DFT results

ZrTiSi4 in F222, +1% uniaxial strain along [001] by PET-MAD-S 1.6 (machine-learned potential) -> cell volume per atom 15.4 A^3/atom
OsSbS in No. 14, fixed FeSbS cell by HSE06 hybrid DFT -> computed bandgap 2.13 eV [measured: unstrained OsSbS (P21/c): band gap = 1.2 eV (thermal gap, from data above 700 K, resistivity vs temperature)]
Cd<sub>5</sub>S<sub>3</sub>Se<sub>2</sub> in No. 160 by PBE+D4 -> computed bandgap 0.64 eV
PtGe in No. 194 by DFT (PBEsol) -> formation energy per atom -0.46 eV/atom [measured: PtGe (Pnma): formation enthalpy = -91 kJ/mol (by direct synthesis calorimetry)]
Bi<sub>2</sub>Te<sub>2</sub>Se in No. 160, uniaxial [1-100] strain of +1.6%, laterally clamped by PBE+D3(BJ) -> hole effective mass m<sub>h</sub>* harmonically averaged over directions 0.109 m_0, energy difference ΔE with respect to the unstrained lattice 1.918 meV per atom, uniaxial stress (tension positive) 1.202 GPa
Zn<sub>5</sub>Mg<sub>3</sub>O<sub>8</sub> in No. 6, Pm chemical order, 42% hetero-pairs by DFT-LDA -> D<sub>calc</sub> 4.782 g/cm3, mean NN distance 1.947 angstrom, length of lattice vector a 7.533 angstrom, lattice parameter b 3.224 angstrom, lattice parameter c 7.574 angstrom, lattice parameter β (conventional cell) 94.69 °
CdHg4Te5 in I-4m2 by PET-OMat-S+D3(BJ) (machine-learned potential) -> lowest optical phonon frequency at Γ (imaginary shown as negative) 20.87 cm⁻¹
Mo<sub>3</sub>W in No. 10 by TPSS -> N(E) within ~0.4 eV of E<sub>F</sub> 0.600 states/eV per atom
Al<sub>3</sub>Mn in No. 221 by PET-OMat-S (machine-learned potential) -> cell volume per atom 14.5 A^3/atom
Hg<sub>3</sub>MgS<sub>3</sub>Se in No. 160 by DFT (PBE) -> cell volume per atom 26.9 A^3/atom
InCuNF in No. 156 by WC (remark: without LO-TO splitting) -> top zone-centre optical mode 571 cm⁻¹
Au<sub>2</sub>RbCs in No. 123 by PET-OMat-S (machine-learned potential) -> cell volume per atom 39.3 A^3/atom